Calculated properties

| crystal | symmetry | system | method | remark | result | observed |
|---|---|---|---|---|---|---|
| TiPdSi | No. 62 | - | r²SCAN+D3(BJ) | - | heat of formation -0.91 eV per atom | - |
| In2Ga4P5Sb | Cm | Pb substituting for Ga (site 4 of 4), 1 in 12 | HSE | doubtful: it includes the strain energy of another functional's geometry | substitutional energy 2.14 eV | - |
| Y₂Ni₃ZnGa₄ | No. 115 | neutral antisite Ni on the Y sublattice (Ni_Y), simulation box of 30 atoms | LDA | - | DOS within ~0.4 eV of EF 0.633 states/eV per atom | - |
| Y₃Au₂Ga | No. 123 | - | OFR2 | - | DOS within ~0.4 eV of EF 0.612 states/eV per atom | - |
| ordered HgAl₃.₅In₀.₅Sb₄Te | No. 6 | - | N12 | - | conduction-band effective mass 0.06 m_e | - |
| baddeleyite-type hafnium oxide | - | (110) facet, 3.6 Å slab | HSE | - | theoretical Eg^dir 5.549 eV | bulk HfO2 (monoclinic, P21/c): smallest direct gap = 5.61 eV (powder, 300 K, diffuse reflectance) |
| YPd2Ga | Pnma | - | PET-OMAD-S (machine-learned potential) | - | heat of formation -0.91 eV per atom | - |
| SrHfP₂ | No. 160 | neutral Li in an interstitial position (Liᵢ), 28-atom supercell, referenced to the pure elements | r²SCAN+rVV10+SOC | doubtful: it includes the strain energy of another functional's geometry | defect formation enthalpy ΔHf -0.49 eV | - |
| Zn₁₅In | No. 187 | Sn dopant on a Zn site (Sn_Zn) (site 3 of 5), 1 out of 45 | MACE-MPA-0 (machine-learned potential) | - | substitutional energy 0.59 eV | - |
| FeIr₄Rh₃ | No. 12 | (010) facet, 6.7 Å slab | r²SCAN | - | DOS within ~0.2 eV of EF 1.210 states/eV per atom; spin polarisation in the vicinity of the Fermi level 5.72 %; largest local magnetic moment (spin contribution) 3.420 Bohr magnetons | - |
| MnCoO₄ | No. 12 | - | r²SCAN+D3(BJ) | - | average layer spacing d_avg 4.465 angstrom | - |
| SrCaSi | No. 216 | (110) facet, 10.4 Å slab | MS-PBEl | - | ionization potential 2.97 eV | - |
| YScAg₄ | No. 123 | (110) facet, 10.1 Å slab | PET-OMAD-S (machine-learned potential) | - | surface energy per unit area 1.06 J/m^2 | - |
| Mg₂Ni₃As | No. 166 | Mn dopant on a Ni site (Mn_Ni), 1 out of 12 | PET-OMat-S (machine-learned potential) | - | substitutional energy 0.60 eV | - |
| ordered Mg₀.₁₂₅Hg₀.₂₅Zn₀.₆₂₅S | No. 156 | neutral Hg vacancy (V_Hg) (site 1 of 2), simulation box of 48 atoms | BEEF-vdW | - | theoretical largest spacing between adjacent energy levels near the Fermi level 0.933 eV; theoretical energy separation between the highest filled and lowest empty states 0.000 eV | - |
| MgZnGe3O8 | Cm | - | r²SCAN | - | cell length a 9.845 angstrom; lattice parameter b 5.691 angstrom; unit-cell parameter c 4.906 angstrom; conventional-cell β 101.8 deg | - |
| ordered Ta₀.₆₂₅Nb₀.₃₇₅ | No. 123 | (110) facet, 9.3 Å slab | HSE | - | theoretical band gap 0.00 eV | - |
| Ti₄SiBi₂ | No. 140 | (101) facet, 8.9 Å slab | HSE | - | work function Φ 3.76 eV | - |
| SrIrNiSb₂ | No. 129 | (100) facet, 11.4 Å slab | HSE | - | theoretical band gap 0.00 eV | - |
| NiTa₂Se₆ | No. 12 | nanosheet, 1L | BEEF-vdW | - | work function Φ 5.38 eV | - |
| GaAl₂AsSb₂ | No. 8 | (010) facet, 4.2 Å slab | HSE | - | ⟨dNN⟩ 2.478 angstrom; separation of the film's two opposite outermost atomic planes 2.848 angstrom; smallest interatomic separation 2.393 angstrom | - |
| YTlSSe | No. 186 | - | TM | - | theoretical band gap 1.34 eV | - |
| TiNb₂Ru₄Al | No. 166 | neutral Ti vacancy (V_Ti), simulation box of 32 atoms | r²SCAN+SOC | - | DOS within ~0.4 eV of EF 0.184 states/eV per atom | - |
| TiRuO3 | P21/m | Cd substituting for Ti, 1 in 8 | r²SCAN | - | cell length a 5.501 angstrom; lattice parameter b 3.091 angstrom; unit-cell parameter c 7.078 angstrom; volume change per atom -0.287 % | - |